We ran WC on Heusler TiNi2In and found that its electronic DOS in a window of about ±0.4 eV centered on the Fermi energy is 0.805 states/eV per atom.
When rutile GeO2(001) (7.2-Å-thick slab) is calculated with hybrid DFT (HSE06), the electron affinity is 6.1 eV.
When a sheet of rhombohedral GeBiSbTe4 in No. 160 (2-layer) is calculated with DFT (LDA) (remark: doubtful), the vacuum work function is 5.4 eV.
When a sheet of triclinic Nb3Se2S4 in No. 1 (1-layer) is calculated with DFT-PBE, the electronic DOS in a window of about ±0.2 eV centered on the Fermi energy is 0.853 states/eV per atom.
We ran DFT-PBE on wurtzite ZnS(10-10) in No. 186 (9.8-Å-thick slab) and found that its valence band maximum below the vacuum level is 5.9 eV. Experimentally, ZnS (phase not stated) has an ionisation energy of 7.5 eV (photothreshold).
We ran DFT-PBE on cubic BaSrHfTaO6 in No. 216 and found that its electronic DOS in a window of about ±0.4 eV centered on the Fermi energy is 0.193 states/eV per atom.
We ran DFT-PBE on trigonal ZnSiP2(11-20) in No. 156 (3.7-Å-thick slab) and found that its calculated direct gap E_g,dir is 1.864 eV. Measurements on bulk ZnSiP2 (chalcopyrite, I-42d) find a smallest direct gap of 2.98 eV (A transition, pseudodirect material).
When wurtzite CdTe(10-10) (7.9-Å-thick slab) is calculated with PBE0@PBE, the electron affinity is 3.4 eV. In experiments on CdTe (zinc blende, F-43m), the electron affinity is 4.28 eV (300 K).
When α-quartz SiO2(0001) in No. 154 (9.1-Å-thick slab) is calculated with PBE+D3(BJ), the valence band maximum below the vacuum level is 8.1 eV. As measured, SiO2 (amorphous) has an ionisation energy of 9.4 eV.
When the (0001) surface of GaAlO3 in R-3 (8.9 Å film) is calculated with DFT-PBE, the valence band maximum below the vacuum level is 6.5 eV.
We ran hybrid DFT (HSE06) on tetragonal Al2PAs(100) in No. 115 (13.9-Å-thick slab) and found that its electron affinity is 4.3 eV.
We ran DFT (LDA) on a sheet of trigonal WSeTe in No. 164 (1-layer) (remark: doubtful) and found that its electron affinity is 4.1 eV.
When K substituting for Rb in RbMo3Te3 in P63/m (1 in 4) is calculated with hybrid DFT (HSE06), the calculated energy separation between the highest filled and lowest empty states is 0.000 eV.
We ran DFT-PBE on theta-Al2O3(001) (22.0-Å-thick slab) and found that its calculated direct gap E_g,dir is 2.860 eV. Experiment gives bulk Al2O3 (sapphire, R-3c) a band gap of 9.0 eV (300 K).
We ran DFT (LDA) on Ru(0001) (8.6-Å-thick slab) and found that its electronic DOS in a window of about ±0.2 eV centered on the Fermi energy is 1.171 states/eV per atom.
We ran DFT (r2SCAN) on anatase IrO2(110) (5.5-Å-thick slab) and found that its average nearest-neighbor distance ⟨d_NN⟩ is 1.864 angstrom, its slab thickness between the outermost nuclei is 3.645 angstrom and its shortest interatomic distance d_min is 1.852 angstrom.
We ran vdW-DF2 on a sheet of rhombohedral tantalum sulfide TaS2 in No. 166 (2-layer) and found that its vacuum work function is 5.5 eV. In the lab, TaS2 (P63/mmc) shows a work function of 5.6 eV.
We ran PET-OMat-S+D3(BJ) (machine-learned potential) on monoclinic zirconium tin sulfide ZrSn3S8 in No. 10 (remark: without LO-TO splitting) and found that its highest optical phonon frequency at Γ is 336 cm⁻¹.
When Sn on the In site in alpha-CuInSe2 (sublattice concentration 1/8) is calculated with DFT-PBE (remark: doubtful: it includes the strain energy of another functional's geometry), the substitutional energy is 0.9 eV.
When monoclinic hafnium sulfide HfS3 in No. 11 is calculated with optB86b-vdW (remark: doubtful: it includes the strain energy of another functional's geometry), the formation energy per atom is -1.4 eV atom⁻¹.
When Heusler MnNi2In is calculated with DFT-PBE, the electronic DOS in a window of about ±0.4 eV centered on the Fermi energy is 0.694 states/eV per atom, the spin polarization near E_F is -29.33 % and the largest local magnetic moment (spin contribution) is 3.582 Bohr magnetons. Measurements on it find an ordered moment of 3.7 μB (for Mn, 15 K, XMCD).
We ran DFT (r2SCAN) on the neutral Sc vacancy in hexagonal Sc2O2S in No. 194 (30-site supercell) and found that its average outward displacement of the defect's nearest neighbors is 0.207 angstrom and its maximum atomic displacement in the host lattice is 0.229 angstrom.
We ran RPBE on tetragonal K2ReI4Cl2 in No. 139 and found that its magnetic moment is 0.3 μB/atom.
When cubic Pb4Te3S in No. 221 is calculated with PET-MAD-S 1.6 (machine-learned potential) (remark: doubtful: the cell and its end members may not have kept one structure), the ΔH_mix relative to PbS (Fm-3m) and PbTe (Fm-3m) is 62.46 meV per atom.
We ran DFT-PBEsol on monoclinic SnHfGeSiO8 in No. 6 and found that its average nearest-neighbor distance around Ge (CN = 6) is 1.925 angstrom and its average nearest-neighbor distance around Hf (CN = 6) is 2.047 angstrom.
We ran hybrid DFT (HSE06) on a (100) film of KMgBi (about 7 Å thick (on the ordered crystal's own axes)) and found that its calculated direct gap E_g,dir is 0.833 eV.
We ran DFT-PBEsol on trigonal In3PAsSb(11-20) in No. 156 (4.3-Å-thick slab) and found that its electron affinity is 3.7 eV.
We ran DFT (LDA) on S substituting for Te (site 4 of 4) in Ni11Ge2Te4 in P4mm (25% S) and found that its electronic DOS in a window of about ±0.4 eV centered on the Fermi energy is 0.664 states/eV per atom.
When cubic Ag2O(111) in No. 224 (11.1-Å-thick slab) is calculated with hybrid DFT (HSE06), the electron affinity is 4.3 eV.
We ran DFT-PBEsol on O on the C site (next to 2 Hf and 4 Ta) in tetragonal hafnium tantalum carbide HfTaC2 in No. 123 (sublattice concentration 1/16) (remark: doubtful) and found that its substitutional energy is -3.0 eV.
We ran RPBE on the (010) surface of CoFe in Cmmm (12.0 Å film) (remark: doubtful: it includes the strain energy of another functional's geometry) and found that its E_surf is 2.2 J/m^2.
We ran DFT-PBE on tetragonal beryllium zinc selenide BeZn4Se5 in No. 119 and found that its hole effective mass (harmonic mean over directions) is 0.267 m_e, its G_VRH is 30.45 GPa, its Hill Young's modulus E_H is 78.29 GPa, its C11 is 107.5 GPa and its C12 is 26.59 GPa.